* Pb<sub>4</sub>CdTe<sub>5</sub>(100) surface [C2/m], slab thickness = 3.9 Å: DFT-HSE06 computed lowest direct band-gap energy E<sub>dir</sub> 0.432 eV
* In4AlN5 [I-4m2], (100) surface, 6.9 Å film: HSE12 (remark: doubtful: the cells may differ in a second way, such as a distortion that only some of them made, so their differences needn't come from the stated change) computed lowest direct band-gap energy E<sub>dir</sub> 1.747 eV
* RbIn<sub>4</sub>I<sub>5</sub>, thin (100)-oriented layer, thickness ≈ 11 Å, indexed as {310} in the underlying cubic cell, Au substituted for the outermost In: DFT-HSE06 computed lowest direct band-gap energy E<sub>dir</sub> 2.187 eV
* ordered InP<sub>0.5</sub>As<sub>0.25</sub>Sb<sub>0.25</sub>(11-20) surface [P3m1], slab thickness = 6.4 Å: DFT-HSE06 computed lowest direct band-gap energy E<sub>dir</sub> 1.510 eV
* cesium strontium bromide(11-20) surface [R3c], slab thickness = 12.5 Å: DFT-HSE06 computed lowest direct band-gap energy E<sub>dir</sub> 5.294 eV
* ordered GaP<sub>0.2</sub>As<sub>0.6</sub>Sb<sub>0.2</sub> [Imm2]: SCAN+rVV10 computed lowest direct band-gap energy E<sub>dir</sub> 0.457 eV
* CsSnS<sub>3</sub>, thin (110)-oriented layer, thickness ≈ 7 Å, O substituted for the outermost S: HISS computed lowest direct band-gap energy E<sub>dir</sub> 3.629 eV
* K<sub>2</sub>YO<sub>6</sub>I(110) surface [Fm-3m], slab thickness = 11.6 Å: DFT-r2SCAN computed lowest direct band-gap energy E<sub>dir</sub> 2.288 eV
* CoI<sub>3</sub> [C2/m]: HSE12 computed lowest direct band-gap energy E<sub>dir</sub> 2.010 eV
* orthorhombic lanthanum disulphide: DFT (LDA) computed lowest direct band-gap energy E<sub>dir</sub> 0.847 eV
* AuGaSe<sub>2</sub>(010) surface [Pna2<sub>1</sub>], slab thickness = 4.3 Å: DFT-r2SCAN computed lowest direct band-gap energy E<sub>dir</sub> 2.115 eV
* CsK<sub>2</sub>Br<sub>3</sub>(010) surface [Immm], slab thickness = 13.7 Å: DFT-HSE06 computed lowest direct band-gap energy E<sub>dir</sub> 5.368 eV
* Na<sub>2</sub>HgSnSe<sub>4</sub>(100) surface [I-4], slab thickness = 10.1 Å: DFT-HSE06 computed lowest direct band-gap energy E<sub>dir</sub> 2.562 eV
* dilithium oxide(100) surface [P4<sub>2</sub>/mnm], slab thickness = 10.7 Å: DFT-HSE06 computed lowest direct band-gap energy E<sub>dir</sub> 3.295 eV
* Sb2OSSe [C2/m], sheet, 1 layer: HSE06+D3 computed lowest direct band-gap energy E<sub>dir</sub> 2.606 eV
* potassium hexafluoroarsenate(V) [C2/m], (010) surface, slab thickness = 11.5 Å: vdW-DF3-opt1 computed lowest direct band-gap energy E<sub>dir</sub> 5.732 eV
* ordered Cd<sub>0.6</sub>Zn<sub>0.4</sub>S<sub>0.4</sub>Se<sub>0.6</sub>(11-20) surface [R3m], slab thickness = 4.1 Å: HSEsol computed lowest direct band-gap energy E<sub>dir</sub> 3.084 eV
* Ag<sub>2</sub>CdGeS<sub>4</sub>(100) surface [I-42m], slab thickness = 8.4 Å: HSE12 computed lowest direct band-gap energy E<sub>dir</sub> 1.926 eV; vs expt.: bulk Ag2CdGeS4 (orthorhombic, Pna2_1, Pna21): band gap = 2.32 eV
* strontium chromate(VI) [I4<sub>1</sub>/a]: DFT-HSE06 computed lowest direct band-gap energy E<sub>dir</sub> 4.085 eV
* 4H-silver monoiodide [P6<sub>3</sub>mc], 2D sheet, N = 3 layers: HISS computed lowest direct band-gap energy E<sub>dir</sub> 3.188 eV, reciprocal of the direction-averaged inverse hole effective mass 0.675 mₑ; vs expt.: bulk AgI (wurtzite, P63mc): band gap = 2.8 eV (300 K)
* ZrSnO<sub>4</sub>(001) surface [C2/c], slab thickness = 5.7 Å: HISS computed lowest direct band-gap energy E<sub>dir</sub> 4.537 eV
* MgCdZnTe<sub>3</sub>(010) surface [Imm2], slab thickness = 11.2 Å: r2SCAN+rVV10 computed lowest direct band-gap energy E<sub>dir</sub> 2.182 eV
* AuAlS2 [P2/c], (110) surface, 12.6 Å film: DFT-HSE06 computed lowest direct band-gap energy E<sub>dir</sub> 1.937 eV
* ScAg2InO4 [P-3m1], (10-10) surface, 11.2 Å film: DFT-r2SCAN computed lowest direct band-gap energy E<sub>dir</sub> 1.619 eV
* CsTiSeS<sub>2</sub>(110) surface [P-1], slab thickness = 10.3 Å: HSEsol computed lowest direct band-gap energy E<sub>dir</sub> 1.063 eV
* ordered Hg<sub>0.25</sub>Zn<sub>0.75</sub>S(11-20) surface [P3m1], slab thickness = 5.8 Å: DFT-HSE06 computed lowest direct band-gap energy E<sub>dir</sub> 3.086 eV
* PbHfO3 [C2/m], (110) surface, 7.5 Å film: DFT-HSE06 computed lowest direct band-gap energy E<sub>dir</sub> 4.130 eV; vs expt.: bulk PbHfO3 (perovskite, Pbam): band gap = 3.4 eV (optical measurement)
* cadmium monoxide(001) surface [Pm-3n], slab thickness = 11.4 Å: DFT-HSE06 computed lowest direct band-gap energy E<sub>dir</sub> 1.054 eV; vs expt.: bulk CdO (Fm-3m): smallest direct gap = 2.2 eV
* NaCaCoH6 [F-43m], (110) surface, 4.9 Å film: HSEsol computed lowest direct band-gap energy E<sub>dir</sub> 4.723 eV
* CaAgAsO<sub>4</sub>(100) surface [I-4], slab thickness = 5.6 Å: DFT-PBEsol computed lowest direct band-gap energy E<sub>dir</sub> 2.709 eV
* Cu<sub>2</sub>HfS<sub>2</sub>Se [C2/m]: HSE12 computed lowest direct band-gap energy E<sub>dir</sub> 2.186 eV
* Cu2GeO3 [Cc]: HISS computed lowest direct band-gap energy E<sub>dir</sub> 2.598 eV, reciprocal of the direction-averaged inverse hole effective mass 3.755 mₑ